Calculated properties

HSE06 run on hexagonal germanium monosulfide (GeS) in P63mc, sheet, N = 3 layers finished: calculated lowest direct band-gap energy E_dir = 1.207 eV; vs lab value: bulk GeS (Pnma): smallest direct gap 1.7 eV (single crystal, 20 K, photoreflectance)
MACE-MPA-0 (machine-learned potential) run on InGa2As2Sb in Imm2, (100) surface, 6.3 Å film finished: surface energy γ = 0.43 J m-2
r²SCAN run on orthorhombic FeCoSi in Pnma, Ge_{Si} defect, 1 out of 8 finished: mean density of states in a window of roughly ±0.4 eV centred on EF = 0.703 states/eV per atom, spin polarization ratio near the Fermi energy = -47.56 %, net μ_spin per cell = 23.26 Bohr magnetons, largest local spin magnetic moment μ_spin = 2.528 Bohr magnetons
PBEsol run on monoclinic CdZn2STe2 in Cm finished: cell volume per atom = 26.7 Å³ per atom
HSE06 run on hexagonal Ti3ZnN in P63/mmc, neutral V_{Ti} defect, 30 atoms per supercell, pure elements as reference (remark: doubtful: it includes the strain energy of another functional's geometry) finished: energy of formation = 3.45 eV
r²SCAN run on trigonal Cr4TiSe8 in P-3m1 finished: mean density of states in a window of roughly ±0.4 eV centred on EF = 0.309 states/eV per atom, spin polarization ratio near the Fermi energy = 56.44 %, largest local spin magnetic moment μ_spin = 3.104 Bohr magnetons
MS-B86bl run on A15 Nb3Al in Pm-3n, Pt substituting for Al, 12.5% Pt finished: mean density of states in a window of roughly ±0.4 eV centred on EF = 1.136 states/eV per atom
r2SCANh run on Na3Ag3Mn3Te5S in P31m, middle pair (remark: not the ground state) finished: calculated largest energy gap near the Fermi level = 1.214 eV, calculated HOMO-LUMO energy gap ΔEHL = 1.214 eV, net μ_spin per cell = 30 Bohr magnetons, largest local spin magnetic moment μ_spin = 4.553 Bohr magnetons
r2SCAN+D3(BJ) run on La2ZnVO6 in R-3, (11-20) surface, 8.4 Å film finished: IP = 4.22 eV
r2SCAN+rVV10 run on trigonal Mn2RuC6N6 in P-31m, neutral H_{i} defect, 30-atom host supercell finished: calculated largest energy gap near the Fermi level = 1.399 eV, calculated HOMO-LUMO energy gap ΔEHL = 1.399 eV
HSE06 run on orthorhombic MgZrRh(010) surface in Pnma, 9.4 Å thick layer finished: electron work function = 3.86 eV
PBEsol run on mitrofanovite Pt3Te4 in R-3m, Co_{Pt} defect (next to 3 Pt and 3 Te), 1 out of 12 finished: ΔE_sub = 0.96 eV